DFT results

Q: What does AM05 give for CsS₃Cl (space group R3m)?
A: The average volume per atom is 40.6 Å^3/atom.

Q: What does rVV10+SOC give for CsOsBr₆ (space group R3̄m) (at 4 GPa)?
A: The maximum absolute local orbital moment is 0.014 μ_B.

Q: What does HSE06+D3 give for HgO (space group P3₂21) (-1.5% isotropic strain within the (101̄0) plane)?
A: The average volume per atom is 16.9 Å^3/atom.
Measurements on unstrained HgO (Imm2) find a volume of 16.13 Å³/atom (diffraction).

Q: What does rVV10 give for C₈H₈N₂O₂ (space group C2/c) (at 1.5 GPa) (remark: without LO-TO splitting)?
A: The ω_max(Γ) is 3141 cm⁻¹.

Task: estimate the mBJ result for Be₂Mg₅S₄Se₃ (space group R3m).
Answer: m_h* (harmonic average over directions) 0.815 m_e

Q: What does DFT-r2SCAN give for LiZrPtIn (space group P4/nmm)?
A: The crystal density is 9.177 g/cc, the average nearest-neighbor distance is 2.749 Å, the cell parameter a is 4.835 Å, the length of lattice vector c is 6.317 Å and the mean bond length between the Pt site and its 14 nearest neighbours is 3.096 Å.

Q: What does DFT-HSE06 give for SrPdBr₆ (space group R3̄) (uniaxial strain ε = -1% along [11̄00])?
A: The length of lattice vector c is 18.91 Å, the crystal density is 4.498 g/cc, the average nearest-neighbor distance is 2.554 Å, the smallest first-neighbour distance of bromine is 2.470 Å and the maximum first-shell Br–neighbour separation r_max is 2.472 Å.

Q: What does r²SCAN+rVV10 give for LaYAl₂O₆ (space group P4/mmm) (remark: doubtful: it includes the strain energy of another functional's geometry)?
A: The enthalpy of formation is -3.71 eV per atom.

Q: What does SevenNet-l3i5 (machine-learned potential) give for BaAl₂Hf₂O₈ (space group P3̄)?
A: The average volume per atom is 18.1 Å^3/atom.

Q: What does HSE03 give for UAsTe (space group I4/mmm)?
A: The net magnetic moment μ is 0.72 μ_B/atom.
When it is measured, the saturation moment per atom is 0.43 μB (magnetization).

Q: What does MACE-MPA-0 (machine-learned potential) give for U2Rh2In (space group P4/mbm)?
A: The average volume per atom is 20.7 Å^3/atom.

Task: estimate the DFT-HSE06 result for AgBC4N4 (space group P-43m) (+1.6% uniaxial strain along [001]).
Answer: CBM effective mass 2.37 m_e

Q: What does SevenNet-l3i5 (machine-learned potential) give for Co₂NiSn (space group P4/mmm) (remark: without LO-TO splitting)?
A: The ω_max(Γ) is 247 cm⁻¹.

Q: What does DFT-HSE06 give for Ti₃Mo₂Cu (space group P4/mmm)?
A: The calculated E_gap is 0.00 eV.

Task: estimate the PET-MAD-S 1.6 (machine-learned potential) result for InAlTe₂ (space group I4/mcm) (relaxed from C2/c).
Answer: energy difference ΔE with respect to the I4/mcm phase 0 meV/atom

Task: estimate the DFT-r2SCAN result for ZrMo2O8 (space group C2/m) (+0.8% uniaxial strain along [001]).
Answer: calculated min. direct gap 3.461 eV

Q: What does PET-OMat-S (machine-learned potential) give for PbGa₂Te₄ (space group Cccm)?
A: The softest optical mode frequency at q = 0 (negative if unstable) is -25.41 cm⁻¹.

Task: estimate the DFT-PBEsol result for Ti₂Te₃ (space group R3̄) (+3% isotropic strain within the (101̄0) plane).
Answer: average volume per atom 24.8 Å^3/atom

Task: estimate the DFT-r2SCAN result for VW₃O₈ (space group Immm) (uniaxially strained by -3.6% along [001], zero transverse strain).
Answer: density of states N(E) averaged over approximately E_F ± 0.4 eV 0.322 states/eV per atom, spin polarisation of the electronic states near the Fermi level -16.26 %, highest spin moment of any atom 1.687 μ_B, strain energy E_s 30.36 meV/atom and uniaxial stress (tension positive) -25.17 GPa

Q: What does DFT-PBEsol give for Ta12Cu3Ni (space group I4/mmm)?
A: The softest optical mode frequency at q = 0 (negative if unstable) is 13.46 cm⁻¹.

Q: What does LAK give for CoV (space group Pm3̄m) (uniaxial strain ε = +1% along [110])?
A: The average volume per atom is 12.8 Å^3/atom.

Task: estimate the DFT-PBEsol result for MgCu2Zn3O6 (space group P31m).
Answer: C13 115.7 GPa, C33 202.7 GPa, C44 23.07 GPa, highest spin moment of any atom 0.587 μ_B, Poisson's ratio from the Hill-averaged bulk and shear moduli 0.408 and longitudinal wave velocity of the polycrystalline aggregate 5.795 km/s

Task: estimate the rVV10 result for C₁₀H₁₂P₂O₄ (space group P1̄) (at 1 GPa).
Answer: m_h* (harmonic average over directions) 1.923 m_e

Task: estimate the DFT-r2SCAN result for Ru₃Ag₂Cu₂ (space group I4mm).
Answer: crystal density 10.85 g/cc, average nearest-neighbor distance 2.625 Å, cell parameter a 2.709 Å, length of lattice vector c 26.96 Å and mean bond length between the Ru site and its 12 nearest neighbours 2.696 Å

Q: What does PBEsol+D3(BJ) give for CsKSeF₆ (space group P312)?
A: The calculated min. direct gap is 4.581 eV.

Task: estimate the DFT (LDA) result for CsRbBi₃ (space group Fmmm) (remark: doubtful: it includes the strain energy of another functional's geometry).
Answer: enthalpy of formation -0.33 eV per atom

Task: estimate the AM05 result for Re₅Al (space group Cmmm).
Answer: enthalpy of formation 0.09 eV per atom

Q: What does PBEsol+D3 give for CS₂ (space group Cmce)?
A: The m_h* (harmonic average over directions) is 1.703 m_e.

Task: estimate the DFT-PBEsol result for Zn₄InGaO₇ (space group P6₃/mmc).
Answer: Hill shear modulus 49.89 GPa, E_Hill 135.3 GPa, C11 227.6 GPa, C12 132.1 GPa and C13 110.0 GPa

Q: What does DFT-HSE06 give for CdMgZn3O5 (space group P1) (-1.2% uniaxial strain along [010])?
A: The calculated E_gap is 2.42 eV.

Q: What does DFT-r2SCAN give for In₂PSb (space group P4̄m2) (at 4.5 GPa)?
A: The average volume per atom is 22.8 Å^3/atom.

Q: What does optB88-vdW give for LiNbTe2 (space group P63/mmc)?
A: The average volume per atom is 23.1 Å^3/atom.